Computed values

When Si2Tl5 (P21/c) is calculated with DFT-r2SCAN, the net spin moment is 0.00 μ_B/atom.
We ran DFT-r2SCAN on FeHf2Mn3 (R-3m) and found that its net spin moment is 0.00 μ_B/atom.
When CCu9F6O32Si12 (P-1) is calculated with r2SCAN+U+rVV10, the K0 is 45 GPa.
We ran DFT-r2SCAN on Ca3NaO6Ru (R-3c) and found that its K0 is 113 GPa.
When BaN2O2Th2 (R-3m) is calculated with DFT-HSE06, the bulk modulus calculated with the HSE06 hybrid functional is 139 GPa, the shear modulus (HSE06) is 60 GPa and the HSE06 Young's modulus is 158 GPa.
When the (112) facet of baddeleyite-type NOTa is calculated with DFT-r2SCAN, the γ_surf is 1.69 J m⁻².
When MoO5Tc (C2) is calculated with r2SCAN+U, the K0 is 80 GPa.
We ran r2SCAN+DMFT at 600 K with a fixed double counting on Al9Mn2 (C2/m) (double counting: fixed, bands: r2scan, kelvin: 600) and found that its magnetic-ion contribution to the states at the poorer edge of the DMFT gap (0 if there is no gap or a wide band sets it) is 0.00 %.
We ran DFT-r2SCAN on the (110) facet of Fe4La3Sn13 (Pm-3n) and found that its WF is 3.96 eV.
When YAl2O3N (Cmcm) is calculated with DFT-r2SCAN, the cell volume per atom is 9.7 Å³/atom.
In the lab, F3Sc (Pm-3m) shows a volume of 16.15 Å³/atom (300 K, diffraction). When F3Sc (P-31c) is calculated with DFT-r2SCAN, the cell volume per atom is 14.0 Å³/atom.
We ran DFT-HSE06 on Fe3MoO6 (R-3) and found that its calculated Eg^dir is 0.80 eV and its crystal density is 5.47 g cm⁻³.
When C6Si2TaTi8Tl (P-3m1) is calculated with DFT-r2SCAN, the E_f is -0.86 eV per atom.
When B2RuZr (Pnma) is calculated with DFT-r2SCAN, the modulus of rigidity is 136.1 GPa and the Young's modulus of elasticity is 344 GPa.
When CO4Zr (C2/m) is calculated with r2SCAN+rVV10, the E_f is -2.54 eV per atom.
When Mn2MoSi2Ti (Pmc21) is calculated with DFT-r2SCAN, the E_f is -0.53 eV per atom.